Simulation summary

Compound & Symmetry & System & Functional & Remark & Result & experimental value \\
\hline
Ta$_2$NbMo$_5$ & I4/mmm & - & SevenNet-l3i5 (machine-learned potential) & - & G$_{VRH}$ 49.98 GPa; VRH Young's modulus 140.3 GPa; elastic tensor component C$_{11}$ 309.3 GPa; elastic tensor component C$_{12}$ 218.4 GPa; elastic tensor component C$_{13}$ 206.2 GPa; elastic tensor component C$_{33}$ 312.0 GPa & - \\
thortveitite-type In$_2$Ge$_2$O$_7$ & - & ruthenium at the indium position (RuIn), 1-in-6 replacement & LDA & - & total spin magnetic moment of the cell 1.074 μB; largest atomic spin magnetic moment 0.815 μB & - \\
PbGeI$_4$ & C2/m & two-dimensional crystal, 1 monolayer & HSE06 & - & valence band maximum below the vacuum level 6.61 eV & - \\
LiGdO2 & Pnma & (001) surface, 7.9 Å film & HSEsol & - & largest atomic spin magnetic moment 6.858 μB & - \\
Rh$_2$NiIn$_3$ & P$\bar{3}$m1 & - & r2SCAN & - & lattice parameter a 4.500 Å; unit-cell edge length c 11.02 Å; mass density 10.47 g/cm^3; average distance from each atom to its closest neighbor 2.729 Å; shortest interatomic distance 2.708 Å & - \\
YScZn$_6$ & P4/mmm & mercury at the zinc position (HgZn) (next to 8 Zn), 1-in-24 replacement & r2SCAN-L & - & mean density of states in a window of roughly ±0.4 eV centred on E$_F$ 0.302 states/eV per atom & - \\
NbMoN$_2$ & P6$_3$/mmc & - & MS-B86bl & - & computed VBM–CBM gap 0.00 eV & - \\
La6GeP2Te3 & P-1 & neutral Te vacancy (site 1 of 2), 36-atom cell, from the pure elements & LDA & - & ΔE$_f$ 3.96 eV & - \\
Cd3ZnO4 & Pmn21 & S substituting for O (site 2 of 3), 1 in 16 & r2SCAN & - & computed largest energy gap near the Fermi level 0.304 eV; computed energy separation between the highest filled and lowest empty states 0.304 eV & undoped Cd3ZnO4 (alloy, Fm-3m): optical gap = 2.8 eV \\
Mg2Pd9In & P4/mmm & Sn substituting for In, 1 in 4 & PET-OMat-S (machine-learned potential) & - & ΔE$_{sub}$ -0.27 eV & - \\
ordered Sb$_2$Se$_{1.5}$Te$_{1.5}$ & - & two-dimensional crystal & HSE06 & doubtful & EA 4.55 eV & - \\
D019 WIr$_3$(0001) slab & P6$_3$/mmc & 8.8 Å thick layer & PBEsol & - & electron work function 5.44 eV & - \\